When B19 VPt (Pmma) (at 10 GPa) is calculated with r²SCAN, the density of states within about 0.2 eV of the Fermi energy is 0.916 states/eV per atom and the ⟨vF⟩ is 3.404 10⁵ m/s.

We ran AM05 on Hf3TaTi4 (P4/mmm) and found that its density of states within about 0.2 eV of the Fermi energy is 1.539 states/eV per atom.

We ran PBEsol on W2Si3C5 (Imm2) (+3% uniaxial strain along [010]) (remark: doubtful: the cells may differ in a second way, such as a distortion that only some of them made, so their differences needn't come from the stated change) and found that its density of states within about 0.2 eV of the Fermi energy is 0.615 states/eV per atom, its elastic strain energy is 12.36 meV/atom and its applied uniaxial stress (σ > 0 for tension) is 1.612 GPa.

When MnFe4Al3 (P4/mmm) (-1% uniaxial strain along [001]) is calculated with PBEsol (remark: doubtful: the run may have ended in a false, metastable or unconverged electronic or spin state), the density of states within about 0.2 eV of the Fermi energy is 1.142 states/eV per atom, the DOS spin polarization near EF is 17.98 %, the magnetocrystalline anisotropy per atom (positive favours an easy axis over an easy plane) is 0.005 meV/atom, the uniaxial magnetocrystalline anisotropy constant Ku (positive for easy axis) is 0.077 MJ/m³ and the orbital moment m_orb of the most strongly magnetic element is 0.015 μ_B.

We ran r²SCAN on BaCoBi2 (Cmcm) and found that its density of states within about 0.2 eV of the Fermi energy is 0.642 states/eV per atom, its DOS spin polarization near EF is -50.15 % and its maximum spin magnetic moment on a single atom is 1.175 μ_B.

We ran r²SCAN on Ti3GaC (Pm-3m) (-1.5% biaxial strain in the (001) plane) and found that its density of states within about 0.2 eV of the Fermi energy is 0.571 states/eV per atom, its elastic strain energy is 8.046 meV/atom and its direction-averaged in-plane stress σip (positive for tension) is -6.253 GPa.

We ran vdW-DF2 on Heusler NbCo2Al (Fm-3m) and found that its density of states within about 0.2 eV of the Fermi energy is 0.294 states/eV per atom, its ⟨vF⟩ is 3.538 10⁵ m/s, its DOS spin polarization near EF is 89.02 % and its maximum spin magnetic moment on a single atom is 1.019 μ_B. As measured, NbCo2Al (Fm-3m) has an ordered moment of 0.67 μB (for Co).

When rock-salt indium(III) phosphide (Fm-3m) (-1% biaxial strain in the (001) plane) is calculated with PBEsol, the density of states within about 0.2 eV of the Fermi energy is 0.515 states/eV per atom, the ⟨vF⟩ is 7.562 10⁵ m/s, the elastic strain energy is 2.347 meV/atom and the direction-averaged in-plane stress σip (positive for tension) is -1.881 GPa.

When LaPt5 (P6/mmm) is calculated with r²SCAN, the density of states within about 0.2 eV of the Fermi energy is 0.693 states/eV per atom.

We ran TASK on B19 TiAu (+1.5% uniaxial strain along [010]) and found that its density of states within about 0.2 eV of the Fermi energy is 0.673 states/eV per atom, its ⟨vF⟩ is 4.430 10⁵ m/s, its DOS spin polarization near EF is 2.32 % and its maximum spin magnetic moment on a single atom is 1.176 μ_B. In the lab, unstrained TiAu (orthorhombic Pmma) shows an ordered moment of 0.15 μB (for Ti, neutron diffraction).

When WPt5 (P-62m) is calculated with r2SCAN-L, the density of states within about 0.2 eV of the Fermi energy is 1.094 states/eV per atom.

We ran r²SCAN on TiV3In2B2 (P3m1) (on the lattice of TiV3In2C2) and found that its density of states within about 0.2 eV of the Fermi energy is 0.476 states/eV per atom.

When Ni2Ag2In5Bi (P3m1) (at 0.5 GPa) is calculated with r²SCAN, the density of states within about 0.2 eV of the Fermi energy is 0.454 states/eV per atom.

When NbMoCr3C2 (Cm) (+2% uniaxial strain along [001]) is calculated with HSEsol (remark: doubtful: the average over energy may be far from the value at the Fermi level itself, and can even change the other way), the density of states within about 0.2 eV of the Fermi energy is 0.436 states/eV per atom.

When Hf4TiCr (Amm2) is calculated with r2SCAN+rVV10, the density of states within about 0.2 eV of the Fermi energy is 1.171 states/eV per atom.

When BaCaSnBiO6 (F-43m) (at 9 GPa) is calculated with TPSS, the density of states within about 0.2 eV of the Fermi energy is 0.105 states/eV per atom.